crystal & symmetry & case & functional & remark & result & measured \\
\hline
titanium yttrium aluminum oxide TiYAl₂O₆ & P4/mmm & - & PBE & - & N(E) within ~0.2 eV of E_F 0.231 states/eV per atom; spin polarisation in the vicinity of the Fermi level 99.90 %; maximum local spin moment 0.954 Bohr magnetons & - \\
Bi₂GeSnTe₅ & R3m & biaxially strained by -1% in the (0001) plane & LDA & - & volume per atom 31.1 Å³ per atom & - \\
MoS₂Se₂W & Pm & - & PBE+D3(BJ) & doubtful & electron effective mass 0.55 m_0 & - \\
Co₃Cu₃Sn₂ intermetallic & R3̄m & - & vdW-DF-cx & - & N(E) within ~0.2 eV of E_F 1.080 states/eV per atom; spin polarisation in the vicinity of the Fermi level -61.21 %; maximum local spin moment 1.504 Bohr magnetons & - \\
Cd₄S₃Se & P3m1 & - & PBEsol & - & calculated direct gap E_g,dir 0.616 eV & - \\
chromium silicide Cr₂Si & P3̄m1 & biaxially strained by -2.4% in the (112̄0) plane & PBE & doubtful & magnetization M 0.55 μ_B/atom & - \\
Be5Fe2Al4 & C2/m & -2.4% biaxial strain in the (001) plane & PBE & - & N(E) within ~0.4 eV of E_F 0.379 states/eV per atom; mean biaxial stress (tension positive) -8.115 GPa & - \\
Ag₃Cu₂NiSn₂ intermetallic & Pm & - & PET-OMat-S (machine-learned potential) & without LO-TO splitting & highest Γ-point phonon frequency 183 cm⁻¹ & - \\
rock-salt ScN & Fm-3m & - & PBE & without LO-TO splitting & highest Γ-point phonon frequency 283 cm⁻¹ & ScN (Fm-3m): highest zone-centre phonon = 340.7 cm⁻¹ (film, spectroscopic ellipsometry) \\
Nb2SSe3 & P3m1 & - & optB88-vdW & - & formation energy from the elements -0.97 eV/atom & - \\
B2 RhY & Pm3̄m & P = 4 GPa & revPBE & doubtful & N(E) within ~0.2 eV of E_F 0.526 states/eV per atom; Fermi velocity averaged over the Fermi surface 4.921 10⁵ m/s & - \\
HfSnS2Se2 & P3m1 & -1.5% biaxial strain in the (0001) plane & GW (G₀W₀@PBE) & - & calculated direct gap E_g,dir 1.893 eV & - \\
ZrS2 & I41/amd & - & GFN1-xTB (tight binding) & doubtful: it relaxed to a cell whose proportions differ from the given one's by over 8% & ΔE relative to P42/nmc -15.98 meV atom⁻¹ & - \\
gallium aluminum phosphide Ga₂AlP₃ & Cm & - & PBEsol & - & crystal density 3.549 g cm⁻³; average nearest-neighbor distance 2.356 Å; length of lattice vector a 19.96 Å; b-axis length 3.843 Å; cell length c 6.328 Å; conventional unit-cell parameter β 90.01 ° & - \\
potassium chromium hydride KCrH₃ & Pm3̄m & - & PBE & - & formation energy from the elements 0.02 eV/atom & - \\
AlB₃N₄ & Imm2 & P = 4.5 GPa & r2SCAN+D4 & - & calculated energy gap 2.75 eV & - \\
lithium bismuth lead oxide LiBiPb₂O₆ & R3 & - & PBEsol & - & length of lattice vector a 5.761 Å; cell length c 14.58 Å; crystal density 8.636 g cm⁻³; average nearest-neighbor distance 2.174 Å; d_min(O–first shell) 2.141 Å; longest O–X distance (X = first-shell neighbor) 2.390 Å & - \\
lithium chromium nickel oxide Li₄Cr₃NiO₈ & R3̄m & - & WC & not the ground state; doubtful & N(E) within ~0.4 eV of E_F 0.299 states/eV per atom; spin polarisation in the vicinity of the Fermi level 97.63 % & - \\
Al₃As₂InPSb & Amm2 & - & vdW-DF2 & doubtful: it includes the strain energy of another functional's geometry & formation energy from the elements -0.45 eV/atom & - \\
SbNiS3 & C2/m & at 4.5 GPa & LDA & - & calculated energy gap 0.00 eV & - \\
O₄SiTi & Cmmm & +2.4% axial strain in the [100] direction & HSE06 & - & calculated direct gap E_g,dir 2.677 eV & - \\
vanadium tantalum selenide VTaSe₄ & Cmmm & - & PBE & - & N(E) within ~0.2 eV of E_F 0.692 states/eV per atom; spin polarisation in the vicinity of the Fermi level 74.14 %; maximum local spin moment 1.595 Bohr magnetons & - \\
cobalt nickel silicide CoNi₂Si₆ & Immm & biaxially strained by -1% in the (001) plane & PBEsol & - & N(E) within ~0.2 eV of E_F 0.141 states/eV per atom; total energy per atom referenced to zero strain 2.730 meV atom⁻¹; mean biaxial stress (tension positive) -3.492 GPa & - \\
WSnS4 & P-6m2 & - & PBE+D3(BJ) & - & formation energy from the elements -0.48 eV/atom & - \\
GeN₈Sn₅ & Pm & biaxially strained by +1% in the (001) plane & PBE & - & longest Ge–X distance (X = first-shell neighbor) 1.979 Å; (001) out-of-plane strain -0.828 % & - \\
europium nickel germanide EuNi₈Ge₃ & C2/c & - & PBE+U & - & length of lattice vector a 6.477 Å; b-axis length 14.11 Å; cell length c 7.635 Å; conventional unit-cell parameter β 113.7 ° & - \\
hafnium platinum silicide HfPtSi₂ & Pmc2₁ & biaxially strained by -2.4% in the (010) plane & PBE & - & volume per atom 16.2 Å³ per atom & - \\
Cd₆S₃Se₂Te & Cm & -0.5% axial strain in the [100] direction & Stillinger-Weber (force field) & - & volume per atom 27.1 Å³ per atom & - \\
zinc hafnium tin oxide Zn₂HfSnO₆ & R3 & biaxially strained by -1% in the (0001) plane & PBE & - & volume per atom 11.8 Å³ per atom & - \\
In2GaAlSb4 & Pmm2 & - & PET-MAD-S 1.6 (machine-learned potential) & without LO-TO splitting & highest Γ-point phonon frequency 301 cm⁻¹ & - \\
NiAs-type SV & P6₃/mmc & - & PBEsol & - & N(E) within ~0.2 eV of E_F 0.701 states/eV per atom; Fermi velocity averaged over the Fermi surface 3.688 10⁵ m/s & - \\
VWP2Cl2 & P-6m2 & - & r2SCAN+rVV10 & doubtful: the k-mesh, or the interpolation on it, may be too coarse & N(E) within ~0.2 eV of E_F 0.657 states/eV per atom & - \\